When trigonal ZnHf2S4 (space group P-3m1, #164) is calculated with r2SCAN, the bulk modulus K is 56 GPa. When monoclinic MgAs4 (space group P21/c, #14) is calculated with r2SCAN, the volume per atom is 23.4 Å^3/atom. When MgAs4 (P41212) is measured, the volume is 22.91 Å³/atom (diffraction). When tetragonal Ba3Nb2O7 (space group I4/mmm, #139) is calculated with r2SCAN, the formation energy per atom is -3.07 eV/atom. When rhombohedral Lu2IBr5 (space group R3m, #160) (temperature: 300) is calculated with Boltzmann equation in PET-MAD, on a structure that the potential relaxed and DFT didn't, the isotropic average of the lattice thermal conductivity κ_l at room temperature from MLP-based BTE calculations is 0.42 W/(m K), the BTE-calculated κ_latt in the direction of easiest heat flow at room temperature (ML interatomic potential) is 0.66 W/(m K), the Boltzmann-transport lattice thermal conductivity κ_l along the poorest-conducting direction at room temperature from a machine-learned force field is 0.30 W/(m K), the anisotropy factor κ_lat(max)/κ_lat(min) at room temperature from the BTE with MLIP force constants is 2.17, the average lattice thermal conductivity without isotope scattering at room temperature from the Boltzmann transport equation with a machine-learned interatomic potential is 0.42 W/(m K) and the mode-averaged relative phonon linewidth ⟨Γ/ω⟩ (MLFF + BTE, 300 K) is 3.72 %. When rhombohedral NiPdO3 (space group R3c, #161) is calculated with r2SCAN+U, the bulk modulus K is 209 GPa. When CsSn3BiSb2 (space group Pnma) is calculated with HSE06, the calculated direct band gap is 0.95 eV, the mass per unit volume is 5.67 g/cm^3 and the decomposition energy ΔE_d (compound minus competing phases) is -1 meV atom⁻¹. When rhombohedral Tl3AsS3 (space group R3m, #160) is calculated with HSE06, the calculated band gap E_g is 1.50 eV. We ran HSE06 on monoclinic Y4C7 (space group P21/c, #14) and found that its calculated direct band gap is 1.24 eV, its mass per unit volume is 4.62 g/cm^3 and its decomposition energy ΔE_d (compound minus competing phases) is -34 meV atom⁻¹.